{"formula": "LiLaMg2", "sg": "P42/mmc", "case": "(111) surface", "xc": "r2SCAN", "work function Φ [eV]": 3.00}
{"formula": "HfTa2MoC4", "sg": "R-3m", "xc": "r2SCAN", "density [g/cc]": 12.66, "E_compound − E_competing phases [meV/atom]": 88, "cohesive energy Ec [eV/atom]": 7.88, "D(EF) [per eV per atom]": 0.30}
{"formula": "CsInSi7Te12", "sg": "P1", "xc": "HSE06", "volume [Å³/atom]": 48.8}
{"formula": "orthorhombic CsRbHgGe (cesium rubidium mercury germanide)", "sg": "#40", "xc": "HSE06", "theoretical energy band gap [eV]": 0.79}
{"formula": "trigonal InGa3Hf6N6Cl6", "sg": "#147", "xc": "r2SCAN+rVV10", "density [g/cc]": 6.85, "E_compound − E_competing phases [meV/atom]": 73, "cohesive energy Ec [eV/atom]": 5.75, "D(EF) [per eV per atom]": 0.11}
{"formula": "y-yttrium disilicate", "measured": "Y2Si2O7 (C2/m): thermal conductivity 5.4 W/(m K) (295 K)", "xc": "Boltzmann equation in r2SCAN", "off-diagonal fraction κOD/κL at 300 K (BTE, r2SCAN) [%]": 4.64, "maximum-to-minimum directional phonon thermal conductivity ratio at 300 K from the r²SCAN functional": 1.2, "κ_lat along the lowest-conductivity axis (T = 300 K, r²SCAN) [W/m-K]": 6.99, "mean fractional phonon linewidth ⟨Γ/ω⟩ at T = 300 K from r²SCAN [%]": 1.5, "isotropic average of the lattice thermal conductivity tensor at 300 K (Boltzmann transport, r2SCAN meta-GGA) [W/m-K]": 7.44}
{"formula": "orthorhombic HfV4O12 (hafnium vanadium oxide)", "sg": "#60", "xc": "r2SCAN", "magnetic moment [μ_B/atom]": 0.00}
{"formula": "rhombohedral cadmium titanate", "sg": "#161", "measured": "CdTiO3 (perovskite, Pnma): bulk modulus 212 GPa (adiabatic aggregate value)", "xc": "r2SCAN", "bulk modulus K [GPa]": 150}
{"formula": "orthorhombic BaAgScTe3 (barium silver scandium telluride)", "sg": "#62", "case": "temperature: 600, bands: hse06, carriers: electrons, doping: 19", "xc": "strained cells' levels (r2SCAN, without spin-orbit coupling)", "electron DP constant [eV]": 1.2}
{"formula": "rhombohedral CaSn4Te5 (calcium tin telluride)", "sg": "#166", "xc": "r2SCAN+rVV10", "density [g/cc]": 5.98, "E_compound − E_competing phases [meV/atom]": 27, "cohesive energy Ec [eV/atom]": 3.45}
{"formula": "tetragonal Ag3CdIn4 intermetallic", "sg": "#139", "xc": "r2SCAN+rVV10", "formation energy from the elements [eV/atom]": 0.03}
{"formula": "Ru2AlGe", "sg": "Fm-3m", "xc": "r2SCAN", "bulk modulus K [GPa]": 234}
{"formula": "tetragonal PZT 25/75", "sg": "#107", "xc": "HSE06", "formation energy from the elements [eV/atom]": -2.41}
{"formula": "hexagonal phosphorus trifluoride (10-10) surface", "sg": "#186", "xc": "r2SCAN+rVV10", "E_surf [J/m2]": 0.07}
{"formula": "orthorhombic aluminum metaborate", "sg": "#62", "xc": "r2SCAN", "static dielectric constant ε0": 5.3}
{"formula": "tetragonal CuAlOTe", "sg": "#129", "xc": "r2SCAN+rVV10", "volume [Å³/atom]": 15.6}
{"formula": "Be2SeS", "sg": "I-42d", "case": "carriers: holes, per-atom: 0.1", "xc": "r2SCAN", "superconducting critical temperature Tc at a hole concentration of 0.1 per atom in r2SCAN [K]": 7.4, "Tc (anisotropic, r2SCAN, 0.1 holes/atom) [K]": 7.3, "r2SCAN electron-phonon coupling constant λ at a doping of 0.1 holes per atom": 0.63, "Allen–Dynes log-average phonon frequency (0.1 holes/atom, r2SCAN) [meV]": 27.5}
{"formula": "orthorhombic BaPb2F6 (barium lead fluoride)", "sg": "#71", "xc": "the Bethe-Salpeter equation (on r2SCAN's bands)", "Eb^BSE (lowest singlet exciton) [eV]": 1.215, "energy separation from S1 to the first bright excitonic state [meV]": 113, "splitting between the lowest singlet and the first non-dark singlet [meV]": 113, "first bright exciton's total oscillator strength [per nm³]": 4.72, "lowest bright exciton oscillator strength for optimally polarised light [per nm³]": 14.2, "ΔEST [meV]": 525.9}
{"formula": "rhombohedral SnPo (01-12) surface", "sg": "#160", "xc": "r2SCAN+rVV10", "E_surf [J/m2]": 0.33}
{"formula": "Na9RhSi6O18", "sg": "R3c", "xc": "the Bethe-Salpeter equation (on r2SCAN's bands)", "Eb^BSE (lowest singlet exciton) [eV]": 3.453, "splitting between the lowest singlet and the first non-dark singlet [meV]": 2801, "ΔEST [meV]": 547.1}
{"formula": "Th4CSe3", "sg": "R-3m", "case": "(01-18) surface", "xc": "r2SCAN", "work function Φ [eV]": 2.48}
{"formula": "tetragonal AgZnIn4 intermetallic", "sg": "#97", "xc": "r2SCAN", "formation energy from the elements [eV/atom]": -0.01}
{"formula": "tetragonal thallium metaphosphate", "sg": "#114", "xc": "r2SCAN", "modulus of rigidity (G) [GPa]": 7, "modulus of elasticity [GPa]": 19}
{"formula": "Os2Ga5Al", "sg": "Cmm2", "case": "temperature: 300", "xc": "Boltzmann equation in PET-MAD, on a structure that the potential relaxed and DFT didn't", "off-diagonal share of the lattice thermal conductivity at 300 K in an MLIP-based BTE calculation [%]": 3.91, "4ph share of the total scattering rate of heat-carrying phonons at 300 K (phonon BTE with an ML potential) [%]": 4.3, "phonon MFP at 50% of cumulative κL at 300 K from the Boltzmann transport equation with an MLIP [nm]": 61.7, "aa component of the lattice thermal conductivity tensor at 300 K (phonon Boltzmann equation, ML interatomic potential) [W/m-K]": 5.54, "κ_lat along the b axis at 300 K from the phonon Boltzmann equation with a machine-learned potential [W/m-K]": 5.91, "lattice thermal conductivity along [001] at 300 K obtained by solving the BTE with MLIP force constants [W/m-K]": 4.32}
{"formula": "rhombohedral ordered Sn0.5Ge0.5S", "sg": "#160", "xc": "r2SCAN", "magnetic moment [μ_B/atom]": 0.00}
{"formula": "orthorhombic HfBi intermetallic", "sg": "#62", "xc": "r2SCAN", "volume [Å³/atom]": 25.9}
{"formula": "Cu3Ga3Al", "sg": "P-3m1", "case": "start: r²SCAN", "xc": "G₀W₀@r2SCAN", "hot-electron lifetime at 2 eV (G0W0) [fs]": 15.9, "electron IMFP at 2 eV (G0W0) [nm]": 13.3, "hot-hole lifetime at 2 eV (G0W0) [fs]": 13.5, "hole λ_inel (2 eV, G₀W₀) [nm]": 7.5, "electron IMFP at 5 eV (G0W0) [nm]": 3.2}
{"formula": "cubic LiTe3 (lithium telluride)", "sg": "#229", "case": "wavelength: 633, thickness: 10", "xc": "r2SCAN+rVV10", "smallest principal plasma frequency ħω_p [eV]": 7.08, "Ep,mid/Ep,max of the three principal plasma energies": 1, "photon-energy span of the optically clear window above the lowest-lying plasmon mode [eV]": 0.00, "optical reflectance for 633 nm light [%]": 82, "Q_LSP (−ε′/ε″) at 633 nm": 2.28, "lightness index L*": 92}
{"formula": "monoclinic PbSnGeTe3", "sg": "#8", "xc": "r2SCAN", "modulus of rigidity (G) [GPa]": 16, "modulus of elasticity [GPa]": 40}
{"formula": "NaLa3O4", "sg": "Pm-3m", "xc": "r2SCAN", "density [g/cc]": 6.43, "E_compound − E_competing phases [meV/atom]": 138, "cohesive energy Ec [eV/atom]": 5.96, "D(EF) [per eV per atom]": 0.24}
{"formula": "W2SiS6", "sg": "Aem2", "xc": "optB86b-vdW", "density [g/cc]": 4.79, "E_compound − E_competing phases [meV/atom]": 31}
{"formula": "orthorhombic lanthanum gallate", "sg": "#62", "xc": "r2SCAN", "formation energy from the elements [eV/atom]": -2.97}